Within mTASK, a neutral Zr vacancy (4-fold site) in Zr5TaGe4 in P4/m (30-atom cell) is found to have a DOS near EF (about ±0.4 eV) of 0.484 states/eV per atom. Within HSE06 hybrid DFT, the (11-20) facet of BaGa in P63/mmc (thickness t = 14.0 Å) (remark: doubtful) is found to have a DOS near EF (about ±0.2 eV) of 0.964 states/eV per atom. A (100) film of YZnSn2 (about 9 Å thick, with Ge for the outermost Sn) was studied in HSE06 hybrid DFT, where its theoretical energy band gap equals 0.00 eV. Hf3Rh4Ni in P4/mmm was studied in AM05, where its DOS near EF (about ±0.4 eV) equals 0.685 states/eV per atom. palmierite-type Ba3V2O8 was studied in r2SCAN meta-GGA, where its atomic volume equals 15.9 Å³/atom. In the lab, it shows a volume of 15.79 Å³/atom (diffraction). Within HSE06 hybrid DFT, the (110) facet of Ba2PoMnO6 in Fm-3m (thickness t = 5.8 Å) (remark: not the ground state) is found to have an E_vac − E_CBM of 2.92 eV. A neutral vacancy on the gallium sublattice in Sc4AuZnGa2 in R-3m (supercell of 32 atoms) was studied in HSE06 hybrid DFT, where its DOS near EF (about ±0.4 eV) equals 0.482 states/eV per atom. ZrNbNiP in P21/m was studied in TM (remark: doubtful: it includes the strain energy of another functional's geometry), where its formation energy per atom equals -0.93 eV per atom. Gold at the iridium position in CaIrP in P213 (1 of 8 replaced) was studied in r2SCAN meta-GGA, where its cell parameter a equals 6.206 Å, its average bond length at the dopant site (3 nearest neighbors) equals 2.396 Å and its ΔV_atom/V_atom equals 1.105 %. Hf2ZrTiSe8 in P2/m was studied in PBE0, where its theoretical max. energy gap near EF equals 1.483 eV and its theoretical HOMO-LUMO gap equals 1.483 eV. Within DFT (PBEsol), a neutral vacancy on the tin sublattice (site 2 of 2) in CrPd12Sn3 in P4/mmm (32-atom supercell, elemental reference states) is found to have a formation energy E_f of 3.58 eV. Sulfur at the chlorine position in Rb2AgCoCl6 in Fm-3m (1 of 24 replaced) was studied in DFT (PBEsol), where its theoretical HOMO-LUMO gap equals 0.000 eV.